{"formula": "Pr2Zn3Ge6", "sg": "Cmcm", "xc": "r²SCAN", "nearest neighbours (Ge–Ge) [Å]": 2.47, "nearest neighbours (Zn–Ge) [Å]": 2.53, "nearest neighbours (Pr–Ge) [Å]": 3.13}
{"formula": "TaRuB", "sg": "Pmma", "xc": "r²SCAN", "unscreened plasma energy of free electrons [eV]": 3.63, "least unscreened plasma energy over polarisations [eV]": 1.56, "sunlight absorbed by an opaque piece [%]": 45, "daylight through a 10 nm film [%]": 15, "width of hyperbolic range [eV]": 0.00, "mean interband ε2 from 800 to 2500 nm": 24}
{"formula": "ScRh6As4", "sg": "P-6m2", "xc": "r²SCAN", "formation energy [eV/atom]": -0.70}
{"formula": "TiSnO4", "sg": "Cmmm", "xc": "r²SCAN", "elastic constant (C11) [GPa]": 470, "elastic constant (C12) [GPa]": 12.0, "elastic constant (C13) [GPa]": 167, "elastic constant (C22) [GPa]": 439, "elastic constant (C23) [GPa]": 141, "elastic constant (C33) [GPa]": 472}
{"formula": "CaMg4Ga", "sg": "Pmma", "xc": "r²SCAN", "resistivity times mean free path along worst axis [×10⁻¹⁶ Ω m²]": 28.7}
{"formula": "cubic silicon diphosphate", "sg": "Pa-3", "xc": "r²SCAN", "mean Bader charge (Si) [e]": 3.42, "mean Bader charge (P) [e]": 3.96, "mean Bader charge (O) [e]": -1.62}
{"formula": "Al(SO4)(OH)", "sg": "C2/c", "xc": "HSE", "calculated least direct gap [eV]": 8.24, "calculated band gap with spin-orbit coupling [eV]": 8.11}
{"formula": "BaZnPb", "sg": "P6_3/mmc", "xc": "r²SCAN", "volume [Å³/atom]": 33.0, "measured": "volume 32.34 Å³/atom (diffraction)"}
{"formula": "Ca2Au3In4Si2", "sg": "Cmmm", "xc": "r²SCAN", "resistivity times mean free path along worst axis [×10⁻¹⁶ Ω m²]": 24.0}
{"formula": "V3O5F", "sg": "Amm2", "xc": "r²SCAN+U", "net magnetic moment [μB/atom]": 0.44}
{"formula": "alpha-lead(II) orthovanadate", "sg": "C2", "xc": "r²SCAN shifted to the HSE06 gap", "refractive index at 589 nm (along b)": 2.27, "refractive index at 589 nm (at 4° from c)": 2.28, "refractive index at 589 nm (nearly perpendicular to the bc plane)": 2.42}
{"formula": "Ag8Zn2Sn", "sg": "P2/m", "xc": "r²SCAN", "resistivity times mean free path along worst axis [×10⁻¹⁶ Ω m²]": 17.9}
{"formula": "HgGaF6", "sg": "P-1", "xc": "r²SCAN", "formation energy [eV/atom]": -2.02}
{"formula": "C26H31NO3", "sg": "P1", "xc": "r²SCAN+rVV10 shifted to the HSE06 gap", "refractive index at 589 nm (at 56° from c)": 1.67, "refractive index at 589 nm (at 17° from b)": 1.69, "refractive index at 589 nm (at 39° from a)": 1.77}
{"formula": "FrRbAt2O6", "sg": "Pm", "xc": "r²SCAN shifted to the HSE06 gap with spin–orbit coupling", "refractive index at 589 nm (along c)": 2.25, "refractive index at 589 nm (along a)": 2.41, "refractive index at 589 nm (along b)": 2.54}
{"formula": "ScRh2Sn", "sg": "P4/mmm", "xc": "r²SCAN", "wavelength (dip in reflectance) [nm]": 590, "reflectance (dip in reflectance) [%]": 46}